[HSE06] LiMgLaPd2 in I-4m2: calculated band gap = 0.00 eV
[r2SCAN+rVV10] CaFeOS in P2₁, under biaxial strain of +2.4% in the (100) plane: calculated band gap = 1.17 eV; vs experiment: unstrained CaFeOS (polar hexagonal layered, CaZnOS type, P63mc): band gap = 1.43 eV (powder, diffuse reflectance UV-visible spectroscopy)
[r2SCAN+SOC] Ru-Pt-Al compound RuPt₂Al₄ in R-3m, ε_[0001] = -1%, uniaxial: calculated band gap = 0.00 eV
[N12] bismuth orthoniobate in P-1: calculated band gap = 2.70 eV; vs experiment: band gap = 3.36 eV (powder, diffuse reflectance)
[PBEsol] Sn3Pb5O12 in P1: calculated band gap = 0.84 eV
[HSE06] In₄Al₃P₆Sb in Cm, +3% [001]/[010] shear strain: calculated band gap = 1.77 eV
[HSE06] Hf-Ru-Fe compound HfRuFe₄ in F-43m: calculated band gap = 0.00 eV
[LAK] In₂B₂NSb₃ in P3m1: calculated band gap = 0.00 eV
[HSE06] MgS2 in Pnnm, on the lattice of MgSe2: calculated band gap = 2.64 eV
[HSE06] barium triselenide in P-42₁m, ε_[100] = +2.4%, uniaxial: calculated band gap = 1.81 eV; vs experiment: unstrained BaSe3 (P-421m): band gap = 1.6 eV (powder, optical absorption edge)
[r2SCAN] NaRhF6 in R-3, -2.4% biaxial strain in the (0001) plane: calculated band gap = 0.00 eV
[HSE06] K₄Li₄SeSTe₂ in I4mm: calculated band gap = 3.28 eV
[HSE06] yttrium aluminum scandium oxide YAl₂ScO₆ in P1: calculated band gap = 5.52 eV
[HISS] Ba2ZnF6 in P-3m1, -1.5% uniaxial strain along [0001]: calculated band gap = 9.48 eV
[HSE06] Mg-Zr-Rh compound MgZr₂Rh in P4mm, ε_[110] = +1.5%, uniaxial: calculated band gap = 0.00 eV
[HSE06] Sc-Rh-Pt compound Sc₂RhPt in P4/mmm: calculated band gap = 0.00 eV